At the HSE level, hafnium oxide (HfO₂) in Pbcn (uniaxial ε_[001] = +1.5%, ε⊥ = 0) shows a mean distance to the nearest neighbour of 2.043 Å, a shortest distance from Hf to its first shell of neighbours of 2.043 Å and a longest distance from Hf to its first shell of neighbours of 2.148 Å.
At the PBEsol+DMFT level, V4CuTe8 in F-43m shows a largest lasting moment of a d shell in the paramagnet of 1.559 μB, a largest instantaneous moment of a d shell of 2.355 μB and a mass enhancement of the quasiparticles of 3.017.
According to GW (G0W0 from r2SCAN), the magnesium cadmium zinc oxide MgCdZn₄O₆ in P3 (under biaxial strain of +3% in the (0001) plane) has a calculated band gap of 2.50 eV.
At the rVV10 level, C₂H₈MnN₂O₄Te₂ in P2₁/c (at a pressure of 8 GPa) shows a hole mass (harmonic mean over directions) of 0.985 m_e and a largest spin moment on one atom of 4.080 μB.
At the r²SCAN level, Ta₂HfSiC₄ in P3m1 (in the unit cell of Ta₂TiSiC₄) shows a mean distance to the nearest neighbour of 1.987 Å and a mean distance from the Hf site to its 4 nearest neighbours of 2.106 Å.
At the LMBJ level, Sr₂Ca₂MgCdP₄ in Cm (uniaxial ε_[100] = +2%, ε⊥ = 0) shows a calculated band gap of 1.72 eV.
According to vdW-DF-C09, ZnS in Cmcm has a formation energy of -0.63 eV per atom. In the lab, ZnS (zinc blende, F-43m) shows a formation enthalpy of -49.2 kcal/mol (298 K).
According to HSE06+D3, C8H10 in P21/c (at 4 GPa) has a volume of 7.1 Å³ per atom. In experiments on C8H10 (P21/c) at ambient pressure, the volume is 9.18 Å³/atom (160 K, diffraction).
At the optPBE-vdW level, Hg4CdSe4Te in Imm2 shows a volume of 32.3 Å³ per atom.
At the M06-SX level, CeZrSbO₆ in P312 shows a magnetic moment of 0.11 μB per atom.
According to SevenNet-0 (machine-learned potential), Ca2BiNbO6 in C2/m (-3% uniaxial strain along [010]) has an energy relative to the unstrained cell of 5.704 meV/atom and a uniaxial stress, positive in tension of -4.221 GPa.
According to rMS-RPBEl, the lead aluminum tantalum oxide Pb₂AlTaO₆ in P4/mmm (in the unit cell of Pb₂FeTaO₆) has an onset of strong absorption (10 per μm) of 3.368 eV, a reflectance at 589 nm of 21.51 %, a refractive index at 589 nm of 2.730, an extinction coefficient at 589 nm of 0.000, a refractive index at 193 nm of 1.881 and an extinction coefficient at 193 nm of 1.880.